Computed values

Crystal & Symmetry & Case & Method & Remark & Result & experimental value \\
\hline
In2Bi6N & Fm-3m & - & AM05 & doubtful & N(E) within ~0.2 eV of EF 0.593 states/eV per atom & - \\
VRuCoPt & Pmmm & - & LDA & - & N(E) within ~0.2 eV of EF 0.699 states/eV per atom; mean Fermi velocity ⟨vF⟩ 3.821 10⁵ m/s & - \\
titanium digermanide & P6222 & - & LDA & - & N(E) within ~0.2 eV of EF 0.474 states/eV per atom & - \\
ZnWSi2 & I-4m2 & - & PBEsol & - & N(E) within ~0.2 eV of EF 0.622 states/eV per atom; mean Fermi velocity ⟨vF⟩ 4.101 10⁵ m/s & - \\
platinum monoboride & I4/mmm & - & PBEsol & - & N(E) within ~0.2 eV of EF 0.095 states/eV per atom & - \\
LuMn2Ge2 & I4/mmm & - & r2SCAN & - & N(E) within ~0.2 eV of EF 0.534 states/eV per atom; spin polarization near the Fermi level -41.04 %; max. atomic spin moment ms 3.628 μB & ordered moment 2.32 μB (polycrystal, for Mn, 2 K, neutron powder diffraction) \\
InZr4SiC2 & P-6m2 & - & WC & - & N(E) within ~0.2 eV of EF 0.361 states/eV per atom & - \\
AgCO3 & R-3c & +3% biaxial strain in the (0001) plane & PBEsol & - & N(E) within ~0.2 eV of EF 0.476 states/eV per atom; strain energy 7.686 meV per atom; ⟨σ∥⟩ (tension positive) 3.849 GPa & - \\